{"formula": "hexagonal ordered W₀.₅Mo₀.₅Se₂", "sg": "P6̄m2, hexagonal", "xc": "PBE+D3(BJ)", "remark": "without LO-TO splitting", "highest zone-center phonon frequency [cm⁻¹]": 349}
{"formula": "double perovskite Ba2MgWO6", "sg": "Fm-3m", "case": "-1.5% uniaxial strain along [001]", "lab value": "unstrained Ba2MgWO6 (Fm-3m): highest zone-centre phonon = 812 cm⁻¹ (powder, Raman)", "xc": "MACE-MPA-0 (machine-learned potential)", "remark": "without LO-TO splitting", "highest zone-center phonon frequency [cm⁻¹]": 779}